{"compound": "tetragonal CaAl2Ga4", "space_group": "I4/mmm, tetragonal", "method": "DFT (LDA)", "remark": "doubtful: it includes the strain energy of another functional's geometry", "E_form [eV/atom]": -0.20}
{"compound": "orthorhombic HfSi", "space_group": "Cmcm, orthorhombic", "method": "MS-B86bl", "volume per atom [Å^3/atom]": 16.9, "experiment": "HfSi (Pnma): volume 16.97 Å³/atom (diffraction)"}
{"compound": "tetragonal Ti4IrAg", "space_group": "P4/mmm, tetragonal", "method": "MACE-MPA-0 (machine-learned potential)", "volume per atom [Å^3/atom]": 16.4}
{"compound": "Pd7Ga", "space_group": "Fm-3m", "method": "hybrid DFT (HSE06)", "volume per atom [Å^3/atom]": 14.8}
{"compound": "tetragonal Hf2SnSb3", "space_group": "P-4m2, tetragonal", "system": "(100) biaxial strain, ε = +2.25%", "method": "AM05", "D(E) averaged from about 0.2 eV below to about 0.2 eV above EF [states/eV per atom]": 0.390}
{"compound": "Ruddlesden-Popper Ba2SnO4", "space_group": "I4/mmm, tetragonal", "system": "+1% [001] uniaxial strain", "method": "mBEEF", "volume per atom [Å^3/atom]": 16.7, "experiment": "unstrained Ba2SnO4 (I4/mmm): volume 16.17 Å³/atom (diffraction)"}
{"compound": "cinnabar-type HgSe", "space_group": "P3_221, trigonal", "method": "DFT (r2SCAN)", "volume per atom [Å^3/atom]": 27.8, "experiment": "HgSe (F-43m): volume 27.98 Å³/atom (diffraction)"}
{"compound": "tetragonal CaNiSiGe2", "space_group": "I4mm, tetragonal", "system": "constrained to the CaPtSiGe2 lattice", "method": "DFT (r2SCAN)", "room-temperature resistivity [μΩ cm]": 25.7}
{"compound": "orthorhombic Mo2PtPd3", "space_group": "Pmm2, orthorhombic", "method": "hybrid DFT (HSE06)", "volume per atom [Å^3/atom]": 14.7}
{"compound": "FeGa2S4", "space_group": "P-42m", "system": "on the lattice of FeGa2Se4", "method": "hybrid DFT (HSE06)", "largest on-site spin moment [μ_B]": 3.627}
{"compound": "rhombohedral BaCu3Si", "space_group": "R3m, rhombohedral", "method": "DFT-PBEsol", "E_form [eV/atom]": -0.10}
{"compound": "tetragonal ordered Ag2S0.5Se0.5", "space_group": "P4mm, tetragonal", "method": "RPA@r2SCAN", "E_form [eV/atom]": -0.07}